How well do first-principles methods describe C10H22Br2N4O2 (P-1)?

Volume
- calculated, r²SCAN+rVV10: 8.77 Å³/atom
- expt.: 9.05 Å³/atom (112 K, diffraction)